We ran r2SCAN on trigonal ScAl₃N₄ [P3m1, trigonal] and found that its calculated band gap is 3.41 eV.
Experiment gives ZnS (P63mc) a band gap of 3.91 eV (2H, 2 K, gap at Gamma). We ran PBEsol on wurtzite ZnS [P63mc] (started as wurtzite) and found that its calculated band gap is 2.16 eV.
We ran HSE06@PBE on monoclinic GeHf₂N₄ [Pm, monoclinic] and found that its calculated band gap is 2.47 eV.
When unstrained NaF (Fm-3m) is measured, the band gap is 11.5 eV (approximate value). When B1 NaF (sheared by +4.5% between the [001] and [110] axes) is calculated with GLLB-SC, the calculated band gap is 11.95 eV.
We ran LDA on GaB2N3 [Cmcm] and found that its calculated band gap is 2.40 eV.
Experiment gives unstrained WO3 (monoclinic, P21/c) a band gap of 2.8 eV. We ran GW (G0W0@LDA) on cubic WO₃ [Pm-3m, cubic] (under biaxial strain of -1% in the (110) plane) and found that its calculated band gap is 1.21 eV.
Experimentally, Ga4As3P (alloy, F-43m) has a band gap of 1.72 eV (film, photoluminescence). We ran r2SCAN+D3(BJ) on monoclinic Ga₄As₃P [Cm, monoclinic] (under biaxial strain of -2% in the (001) plane) and found that its calculated band gap is 1.20 eV.
In experiments on YPtSb (F-43m), the band gap is 0.16 eV (high-temperature resistivity). We ran LDA on half-Heusler YPtSb and found that its calculated band gap is 0.50 eV.
We ran PBE on La2ZnO4 [Cmce] and found that its calculated band gap is 2.21 eV.
We ran HSE06 on Mn₃PdN antiperovskite (moments aligned ferromagnetically) and found that its calculated band gap is 0.00 eV.
We ran r2SCAN on monoclinic Sr₃Nb₂S₇ [C2/m, monoclinic] (pressurized to 2 GPa) and found that its calculated band gap is 0.00 eV.
We ran PBEsol on monoclinic Ga₇As₃Sb₄ [Cm, monoclinic] and found that its calculated band gap is 0.00 eV.